Computed values

Formula, Symmetry, Case, Theory, Result, measured
silver monoxide, P42/mmc, -, GGA-PBEsol, electronic DOS in a window of about ±0.4 eV centered on the Fermi energy 0.480 states/eV per atom, -
Co2Sr2O5, P4/mmm, "point defect N_O (site 2 of 2), 5% N", WC, electronic DOS in a window of about ±0.4 eV centered on the Fermi energy 0.559 states/eV per atom; DOS spin polarization near E_F -70.81 %; net spin magnetisation per cell 21.31 Bohr magnetons; largest single-site spin moment (m_max) 2.230 Bohr magnetons, -
C11b niobium disilicide, -, "point defect Re_Nb, 1 in 9", DFT-LDA, electronic DOS in a window of about ±0.4 eV centered on the Fermi energy 0.302 states/eV per atom, -
Y3LaSe4, Pm-3m, -, DFT-LDA, electronic DOS in a window of about ±0.4 eV centered on the Fermi energy 0.528 states/eV per atom, -
NbTi3Si2Ge2, Pmmm, -, GGA-PBE, electronic DOS in a window of about ±0.4 eV centered on the Fermi energy 0.597 states/eV per atom, -
AlGa3N3As, P3m1, "point defect C_N (site 1 of 6), 16.7% C", DFT-LDA, electronic DOS in a window of about ±0.4 eV centered on the Fermi energy 0.126 states/eV per atom, -
CuCo2, P2/m, "point defect Pd_Cu, 8.33% Pd", GGA-PBEsol, electronic DOS in a window of about ±0.4 eV centered on the Fermi energy 1.117 states/eV per atom; DOS spin polarization near E_F -68.74 %; net spin magnetisation per cell 39.85 Bohr magnetons; largest single-site spin moment (m_max) 1.701 Bohr magnetons, -
tellurium, Pm-3m, -, PBE+D3, electronic DOS in a window of about ±0.4 eV centered on the Fermi energy 0.596 states/eV per atom, -
rocksalt titanium monocarbide, -, -, r2SCAN+rVV10, electronic DOS in a window of about ±0.4 eV centered on the Fermi energy 0.135 states/eV per atom; arithmetic mean of the Voigt and Reuss shear moduli 196.3 GPa; aggregate Young's modulus Y (VRH) 473.1 GPa; C11 539.0 GPa; C12 131.2 GPa; C44 191.4 GPa, "shear modulus 182 GPa (cubic, 293 K, polycrystal average from single-crystal data), Young's modulus 430 GPa (whisker), C11 500 GPa (NaCl structure), C12 113 GPa, C44 175 GPa (NaCl structure)"
Ta3CN2, Amm2, -, r²SCAN, electronic DOS in a window of about ±0.4 eV centered on the Fermi energy 0.209 states/eV per atom, -
Mo2GaC MAX phase, P63/mmc, "B substituting for C, under -0.75% of biaxial strain in the (0001) plane (on the ordered crystal's own axes), 25% B", DFT-LDA, electronic DOS in a window of about ±0.4 eV centered on the Fermi energy 0.563 states/eV per atom, -
Al3Ga3N5P, P3m1, -, r²SCAN, electronic DOS in a window of about ±0.4 eV centered on the Fermi energy 0.035 states/eV per atom, -